Q: What does SevenNet-0 (machine-learned potential) give for Co1 Ni1 Si2 Ti1 [I-4m2]?
A: The formation energy is -0.65 eV per atom.

Q: What does MACE-MPA-0 (machine-learned potential) give for S substituting for O in Mg6SnPbO2 [I4/mmm] (1 in 6)?
A: The substitution energy is 3.75 eV.

Q: What does r2SCAN+rVV10 give for a (001) slab of Mo1 Pt2 (thickness ~12 Å, Ag replacing the outermost Pt atoms)?
A: The density of states within about 0.2 eV of the Fermi level is 0.691 states/eV per atom.

Task: estimate the MACE-MPA-0+D3(BJ) (machine-learned potential) result for Ga1 In1 Lu2 O6 [R3].
Answer: volume 12.3 Å³ per atom

Task: estimate the BLYP+D3(BJ) result for the (010) facet of Rb1 Te1 Tl1 [Pnma] (film thickness 7.7 Å).
Answer: calculated band gap 1.05 eV

Q: What does r2SCAN+rVV10 give for CsCl-type ScAg?
A: The density of states within about 0.2 eV of the Fermi level is 0.689 states/eV per atom and the mean Fermi velocity is 5.385 10⁵ m/s.

Task: estimate the PBEsol result for the (110) surface of CaV2O6 [C2/m] (6.8 Å film).
Answer: electron affinity 4.67 eV

Task: estimate the PBE result for Al3 Hf1 Ni3 Zr2 [Amm2] (remark: doubtful: it includes the strain energy of another functional's geometry).
Answer: formation energy -0.64 eV per atom

Task: estimate the WC result for the (111) facet of strontiofluorite (strontium fluoride) (film thickness 10.2 Å).
Answer: electron affinity 0.43 eV

Q: What does PW91 give for a sheet of α-GeSe [Pnma] (3 layers)?
A: The electron affinity is 3.66 eV.
Measurements on GeSe (Pnma) find an electron affinity of 4.27 eV (ionisation energy less the band gap).

Task: estimate the optB86b-vdW result for the neutral C interstitial in La1 Pt2 Si2 [I4/mmm] (supercell of 25 atoms).
Answer: density of states within about 0.4 eV of the Fermi level 0.413 states/eV per atom

Task: estimate the LDA result for a sheet of WReMoS6.
Answer: calculated band gap 0.00 eV

Task: estimate the PBE+D3(BJ) result for HfZrSe3Te [Pm].
Answer: lattice constant a 6.261 Å, lattice constant b 3.748 Å, lattice constant c 6.527 Å, density 6.876 g/cm³, mean distance to the nearest neighbour 2.700 Å and β of the conventional cell 90.07 °

Q: What does PBE give for Al2 N4 Sc1 Y1 [Cmmm]?
A: The hole mass (harmonic mean over directions) is 0.273 m_e and the highest zone-centre vibration of the computed cell is 717.7 cm⁻¹.

Q: What does PW91 give for Sr2Ca2Al6O13 [Fmm2]?
A: The calculated band gap is 3.70 eV.

Q: What does PBE give for Au1 Pt1 [P4/mmm]?
A: The volume is 16.7 Å³ per atom.

Task: estimate the PBEsol result for the (001) facet of B19 TiPt [Pmma] (film thickness 4.8 Å).
Answer: work function 4.29 eV

Task: estimate the PBE result for the (111) facet of Ag1 Al3 [Pm-3m] (film thickness 9.4 Å).
Answer: surface energy 0.57 J/m²

Task: estimate the PBE0@PBE result for the (11-20) surface of Li2NbBiO6 [R-3] (5.3 Å film).
Answer: calculated smallest direct gap 3.241 eV

Q: What does PBEsol give for the (010) surface of HfPdSi [Pnma] (7.8 Å film) (remark: doubtful: it includes the strain energy of another functional's geometry)?
A: The surface energy is 2.51 J/m².

Task: estimate the PBE result for the (010) surface of Ni2GeSi [Pmc21] (16.9 Å film).
Answer: work function 4.41 eV

Task: estimate the PBE result for the (110) surface of ZrPtSn [F-43m] (11.3 Å film).
Answer: surface energy 1.72 J/m²

Task: estimate the PBE result for a (010) film of CoCuSi2 (about 12 Å thick (on the ordered crystal's own axes)).
Answer: density of states within about 0.2 eV of the Fermi level 0.504 states/eV per atom

Q: What does HSE06@PBE give for the (010) facet of Mg1 O2 Sn1 [P21/m] (film thickness 7.1 Å)?
A: The ionization energy is 5.33 eV.